First-principles data

With r2SCAN+rVV10, we obtain for CaTh2As3 (Immm) a volume of 26.9 Å³/atom.
With r2SCAN, we obtain for Ni2ZnSi (Fm-3m, No. 225) a volume of 11.1 Å³/atom.
Calculations on IO3 (P-1) with optB88-vdW yield a volume of 14.0 Å³/atom.
Experiment gives Sr2Bi (I4/mmm) a volume of 36.98 Å³/atom (diffraction). With r2SCAN+rVV10, we obtain for Sr2Bi (I4/mmm, No. 139) a volume of 38.7 Å³/atom.
With r2SCAN, we obtain for Ta2NbB4 (Immm, No. 71) a volume of 10.4 Å³/atom.
Experimentally, RbAg3Te2 (C2/m) has a volume of 28.47 Å³/atom (diffraction). With r2SCAN+rVV10, we obtain for RbAg3Te2 (C2/m, No. 12) a volume of 28.1 Å³/atom.
Calculations on Ag2CdZn3Ga2S8 (P1, No. 1) with r2SCANh yield a volume of 21.2 Å³/atom.
With r2SCAN, we obtain for Ti2WGa (P4/mmm, No. 123) a volume of 15.8 Å³/atom.